First-principles data

compound & symmetry & case & method & remark & result & observed \\
\hline
YRu$_3$P$_4$ & P-1 & NSP calculation & r2SCAN+rVV10 & - & volume 15.3 Å³ per atom & - \\
Bi$_2$ZnFeTe$_5$ & P-3m1 & - & HSE06+D3 & - & volume 29.0 Å³ per atom & - \\
MnFe2 & I4/mmm & (001) surface & r2SCAN & - & surface energy 2.15 J/m² & - \\
ZnBe$_5$N$_4$ & P3m1 & - & HSE06 & - & computed least direct gap 4.32 eV & - \\
CuNi$_4$O$_5$ & C2/m & - & r2SCAN+U & - & volume 9.2 Å³ per atom & - \\
Zr2AgB3 & P-3m1 & - & r2SCAN & - & bulk modulus 164 GPa & - \\
FeO & C2/c & - & r2SCAN+U & - & formation energy -1.43 eV per atom & FeO (wüstite, Fm-3m): formation enthalpy = -272 kJ/mol, or -1.41 eV/atom (298.15 K, actual composition about Fe0.95O) \\
antifluorite distrontium silicide & - & - & r2SCAN & - & volume 37.0 Å³ per atom & Sr2Si (Pnma): volume = 33.35 Å³/atom (diffraction) \\
Ni$_2$CoS$_6$ & Pbca & - & r2SCAN & - & formation energy -0.43 eV per atom & - \\
NaRu$_2$O$_4$F$_2$ & P4$_2$/mnm & - & r2SCAN & - & largest atomic moment 0.91 μB; magnetisation 0.00 T; size of the spin polarisation at Fermi level 0.00 %; lead of parallel spins over the best other order -92.1 meV per magnetic atom & - \\
SrBiNbO$_5$ & Cm & - & r2SCAN & - & volume 14.3 Å³ per atom & - \\
GdFe3B2 & P6/mmm & - & r2SCAN & - & net magnetic moment 0.35 μB per atom & - \\
LaGaTe$_3$ & Pnma & - & r2SCAN+rVV10 & - & formation energy -1.05 eV per atom & - \\
In$_2$BiSb & P2/m & (1 0 0) facet & r2SCAN+rVV10 & - & surface energy 0.40 J/m² & - \\
ScAlZrSe5 & Pm & - & r2SCAN+rVV10 & - & volume 25.3 Å³ per atom & - \\
Ag$_2$GaBO$_4$ & P2$_1$/c & - & r2SCAN & - & computed band gap 1.37 eV & - \\
VMoF$_7$ & Imma & - & r2SCAN+U & - & bulk modulus 27 GPa & - \\
Mn$_2$NbSn & Fm-3m & - & r2SCAN & - & density 8.05 g/cm³; energy above competing phases 8 meV/atom; cohesive energy 4.15 eV/atom; states at Fermi level 0.39 per eV per atom & - \\
Th$_2$TcAuSnTe & R3m & - & r2SCAN & - & density 10.51 g/cm³; energy above competing phases 198 meV/atom; cohesive energy 5.13 eV/atom & - \\
Ca$_3$WInAs$_5$ & P-1 & - & r2SCAN & - & net magnetic moment 0.00 μB per atom & - \\
SrMnO2 & P3m1 & - & r2SCAN+U, by a search for non-collinear orders & - & net moment with spins free to turn 0.00 μB per formula unit & - \\
Cu$_3$NiO$_4$(O$_2$) & C2/c & - & r2SCAN+U & - & formation energy -0.74 eV per atom & - \\
Pt$_2$CuGa & Pmmn & - & r2SCAN & - & net magnetic moment 0.00 μB per atom & - \\
β-copper gallium oxide & - & (1 0 0) facet & r2SCAN+U+rVV10 & - & ionization potential 5.13 eV & - \\
W$_4$Sb$_2$Se$_{11}$ & P1 & - & optB86b-vdW & - & volume 25.0 Å³ per atom & - \\
LaPtC2 & Amm2 & - & r2SCAN & - & net magnetic moment 0.00 μB per atom & - \\
Al$_2$(CN$_2$)$_3$ & R-3c & (10-11) facet & r2SCAN & - & surface energy 0.67 J/m² & - \\
TiSbO$_3$(CO$_2$) & Cm & - & r2SCAN+U+rVV10 & - & computed band gap 1.44 eV & - \\
Ba$_2$Ti$_2$Te$_5$ & P2/c & - & r2SCAN & - & formation energy -1.36 eV per atom & - \\
NaIn$_2$Bi & Pmma & - & r2SCAN+rVV10 & - & density 7.16 g/cm³; cohesive energy 2.41 eV/atom; states at Fermi level 0.402 per eV per atom & - \\
Cr$_2$SiOSe$_4$ & P3m1 & - & r2SCAN+rVV10 & the magnetic order is undecided & largest atomic moment 2.94 μB; magnetisation 0.12 T; size of the spin polarisation at Fermi level 58 %; lead of parallel spins over the best other order -3 meV per magnetic atom & - \\
Bi$_2$NiO$_5$ & P2$_1$2$_1$2$_1$ & - & r2SCAN+U+rVV10 & - & net magnetic moment 0.00 μB per atom & - \\